Calculated properties

When NiFe [C2/m, no. 12] is calculated with DFT-PBE, the average DOS within approximately ±0.2 eV of the Fermi level is 0.935 states/eV per atom, the ⟨vF⟩ is 2.743 10⁵ m/s, the electron spin polarization in an energy window around EF is -64.40 % and the largest local spin magnetic moment μ_spin is 2.630 Bohr magnetons. Experiment gives Fe0.5Ni0.5 (alloy, Fm-3m) an ordered moment of 2.6 μB (for Fe, neutron diffraction and magnetometry). When Cd5ZnTe6 [P3m1, no. 156] (+1.5% (11-20) biaxial strain) is calculated with bond-order (force field), the average volume per atom is 33.5 Å³ per atom. We ran DFT-PBE on H4MnO2Cl2 [C2/m] and found that its mean Mn-site bond distance (CN = 2) is 2.139 Å. When ideal β-cristobalite GeO2 [Fd-3m] is calculated with MACE-MPA-0+D3(BJ) (machine-learned potential), the VRH shear modulus G is 30.68 GPa, the E_VRH is 83.70 GPa, the stiffness matrix element C11 is 123.9 GPa, the stiffness matrix element C12 is 91.93 GPa and the stiffness matrix element C44 is 47.40 GPa. In experiments on GeO2 (amorphous, glass), the Young's modulus is 43.3 GPa. In experiments on GeO2 (amorphous, vitreous), the shear modulus is 18.1 GPa (298 K). We ran DFT (LDA) on orthorhombic germanium monosulfide [Pnma, no. 62] (-2% uniaxial deformation along [001]) and found that its theoretical smallest valence-to-conduction band gap at the same k-point is 0.952 eV. In the lab, unstrained GeS (Pnma) shows a smallest direct gap of 1.6 eV (single crystal, room-temperature absorption). When TaNbMoSi6 [P2, no. 3] is calculated with DFT-PBEsol, the d_min(Si–first shell) is 2.535 Å and the longest Si bond length in the first coordination shell is 3.281 Å. When Fe2CoPt5Ni2 [P4mm, no. 99] (+0.5% (100) biaxial strain) is calculated with PET-OMat-S (machine-learned potential), the average volume per atom is 13.7 Å³ per atom. We ran MACE-MPA-0 (machine-learned potential) on Ge2Sb2SeTe4 [Cm, no. 8] (remark: without LO-TO splitting) and found that its highest-frequency Γ mode without LO–TO splitting is 156 cm⁻¹. When 4H-silicon carbide [P63mc, no. 186] (-2% uniaxial deformation along [0001]) is calculated with MEAM (force field), the average volume per atom is 10.2 Å³ per atom. Experimentally, unstrained SiC (R3m) has a volume of 10.33 Å³/atom (diffraction). We ran DFT-r2SCAN on Ti3Hf2C2N3 [Imm2, no. 44] (-1% (001) biaxial strain) and found that its longest Hf bond length in the first coordination shell is 2.313 Å and its out-of-plane strain ε⊥ for the (001) orientation is 0.541 %. We ran PET-OMAD-S (machine-learned potential) on K2TaAsO6 [Fm-3m] and found that its VRH shear modulus G is 134.0 GPa, its E_VRH is 323.9 GPa, its stiffness matrix element C11 is 394.4 GPa, its stiffness matrix element C12 is 80.98 GPa, its stiffness matrix element C44 is 120.7 GPa and its ν (Hill average) is 0.209. When LiIn3As2Se2 [P-4m2, no. 115] is calculated with RPBE, the theoretical smallest valence-to-conduction band gap at the same k-point is 0.537 eV. We ran DFT-PBEsol on AgLiSe [P4/mmm, no. 123] and found that its density is 4.669 g/cc, its average nearest-neighbor distance is 2.514 Å, its a-axis length is 3.756 Å, its c is 4.886 Å and its mean Ag-site bond distance (CN = 2) is 2.443 Å. We ran PW91 on CsRbBa2Cl6 [P4/mmm] (remark: doubtful) and found that its hole conductivity effective mass (directional harmonic mean) is 2.857 m_e. We ran DFT-PBEsol on a 2D form of molybdenum ditelluride and found that its mean 2D Young's modulus is 86.67 N/m. We ran r²SCAN+D3(BJ) on H2O [P42nm] (+1.2% uniaxial strain along [001]) and found that its c is 3.195 Å, its density is 1.685 g/cc, its average nearest-neighbor distance is 0.984 Å, its d_min(H–first shell) is 0.984 Å, its longest H bond length in the first coordination shell is 0.984 Å and its average lateral strain is -0.466 %. Experimentally, unstrained H2O (ice, P63/mmc) has a density of 920 kg/m³ (solid).